- GdAu3O6 [P-3m1]: r²SCAN enthalpy of formation -1.1 eV/atom
- Ni₄TiHf₃Ge₄ [I-42m]: r²SCAN bulk modulus B 157 GPa
- SnPt₂O₆ [P2₁/c]: Boltzmann equation in the hybrid HSE06 wave-like tunneling fraction of κL at room temperature from the Boltzmann transport equation with HSE06 3.05 %, lattice thermal conductivity anisotropy κ_max/κ_min at room temperature (HSE06) 1.5, HSE06 lattice thermal conductivity along the least conductive direction at room temperature 12.05 W/(m K), average frequency-normalised phonon broadening at room temperature at the HSE06 level 1.2 %, orientationally averaged κph at room temperature from the BTE with HSE06 force constants 14.90 W/(m K)
- PbRbF₃ [R3c]: HSE06 with spin-orbit coupling fraction of the CBM spin texture along a single axis (HSE06) 50 %, HSE06 spin-splitting energy ΔE at the CBM 385 meV, bandgap calculated using HSE06 with SOC 4.62 eV, HSE06 share of the spin texture along one axis near the VBM 50 %, VB-edge spin splitting Δv from HSE06 25 meV, HSE06 k-linear spin-splitting coefficient at the VBM 0.31 eV Å
- GaAuSe₂ [Ibam], temperature: 600, bands: hse06, carriers: holes, doping: 19: AMSET without the carriers' screening of phonons (r2SCAN's bands fitted to HSE06's, with spin-orbit coupling) inverse hole lifetime due to polar phonons in the impurity-free crystal at 600 K 47.0 per ps, Seebeck coefficient calculated with AMSET at 600 K and a hole concentration of 10¹⁹ cm⁻³ 264 uV/K
- YTlS₂ [R-3m], carriers: holes: PBEsol, with HSE06's band energies full-matrix-element hole mobility along the axis where it is largest 110 cm² V⁻¹ s⁻¹, in-plane hole mobility (ab plane of a tetragonal, trigonal or hexagonal crystal) 62 cm² V⁻¹ s⁻¹, hole mobility parallel to the c axis of a uniaxial crystal 110 cm² V⁻¹ s⁻¹, product of the hole mobility and the 3/2 power of the relative DOS effective mass 19 cm² V⁻¹ s⁻¹, hole transport lifetime τtr 16 fs, p-type Seebeck coefficient magnitude predicted by that model for 10¹⁸ carriers/cm³ 340 uV/K
- KMgP7 [P31]: r²SCAN mass per unit volume 1.78 g/cm^3, E_hull (compound itself excluded from the hull) 74 meV/atom, cohesion energy 3.27 eV/atom
- AlMoB₂O₆ [R-3]: r2SCAN+U, with HSE06's ε∞ highest optical phonon frequency for q → 0 including the nonanalytic term 1413 cm-1
- Al₂IrW₂ [I4/mmm]: r²SCAN shear modulus μ 100 GPa, Young's modulus (Y) 261 GPa
- Ir₆Ba₇O₁₉ [C2/m]: r²SCAN average volume per atom 15 Å³/atom; vs measured: volume = 14.58 Å³/atom (diffraction)
- Cu6Pd4Po4Te7 [P-3m1]: r²SCAN enthalpy of formation -0.1 eV/atom
- InAuZn₂Te₄ [Pc]: r2SCAN+rVV10 magnetization M 0.0 μB/atom
- CoFeMnSi [P4₂/mmc]: r²SCAN average volume per atom 11 Å³/atom
- CaLaY2Te4 [P4/mmm]: r2SCAN+rVV10 magnetization M 0.0 μB/atom
- Ta₂Ti₂Zn₂CaO₁₂ [P-1]: HSE06 enthalpy of formation -2.8 eV/atom
- Ta₂GeSiAs₂ [P-4m2]: r²SCAN average volume per atom 16 Å³/atom
- GaIn₇Se₈ [R3m]: r²SCAN mass per unit volume 5.19 g/cm^3, E_hull (compound itself excluded from the hull) 8 meV/atom, cohesion energy 3.17 eV/atom
- Sc₃LaTe₆(010) surface [C2/m]: r²SCAN surface energy 0.3 J m⁻²
- CaVO(AsO4) [P21]: Boltzmann equation in the hybrid HSE06 (remark: without scattering by spins) lattice thermal conductivity anisotropy κ_max/κ_min at room temperature (HSE06) 1.4, HSE06 lattice thermal conductivity along the least conductive direction at room temperature 1.25 W/(m K), orientationally averaged κph at room temperature from the BTE with HSE06 force constants 1.61 W/(m K)
- InBeCl₂ [P-4m2]: r²SCAN average volume per atom 24 Å³/atom
- Al₂GaScLa₄O₁₂ [R-3]: r2SCAN, of the electrons alone, at long wavelengths linear birefringence 0.045, refractive index n 2.129
- MnGeO₄ [Pmn2₁]: r²SCAN enthalpy of formation -1.9 eV/atom
- Ti₂YLaO₅S₂ [I4mm]: r²SCAN high-frequency relative permittivity 6.20, lowest Γ-point optical vibrational wavenumber 66 cm-1, highest optical phonon frequency for q → 0 including the nonanalytic term 1025 cm-1
- IrTeSe [Pnma], temperature: 300: Boltzmann equation in PET-MAD, on a structure that the potential relaxed and DFT didn't MLIP-BTE fraction of phonon thermal conductivity arising from intermode tunneling at room temperature 0.77 %, four-phonon scattering fraction for heat-carrying phonons at room temperature (BTE, MLIP) 2.0 %, mean free path above which phonons carry half of the heat at room temperature (Boltzmann transport, machine-learned potential) 100.7 nm, aa component of the lattice thermal conductivity tensor at room temperature (phonon Boltzmann equation, ML interatomic potential) 8.33 W/(m K), κ_lat along the b axis at room temperature from the phonon Boltzmann equation with a machine-learned potential 25.51 W/(m K), phonon thermal conductivity along the c axis at room temperature from the BTE with an ML potential 10.14 W/(m K)
- InRbSb₄ [C2]: r2SCAN+rVV10 bulk modulus B 16 GPa
- PbCO₃ [R32]: rev-vdW-DF2 average volume per atom 15 Å³/atom; vs measured: PbCO3 (Pnma): volume = 13.50 Å³/atom (diffraction)
- Cu2S [P43212], (103) surface: r²SCAN surface energy 0.5 J m⁻²
- CaTaSi4C2N5 [Cmc21]: r²SCAN enthalpy of formation -1.0 eV/atom
- NaCs₂P₃O₆S₃ [P2₁3]: r²SCAN shear modulus μ 8 GPa, Young's modulus (Y) 21 GPa
- AlIn₂CuLi₂Te₆(106) surface [I-42d]: r²SCAN surface energy 0.4 J m⁻²
- Ti₂ScNaO₆ [R-3]: PBE0 static εr 20
- InLiSeS [P3m1], carriers: electrons: HSE06 HSE06 electron effective mass along the lightest direction 0.34 m_0, me* (HSE06, heaviest direction) 0.61 m_0, assured conduction-band density of states effective mass at the HSE06 level 1.41 m_0, Nv*K* (electrons, HSE06) 6.5, assured Fermi surface complexity factor for electrons from HSE06 6.5, minimum same-k energy spacing from the lowest conduction band to the next near the conduction band minimum in HSE06 2.76 eV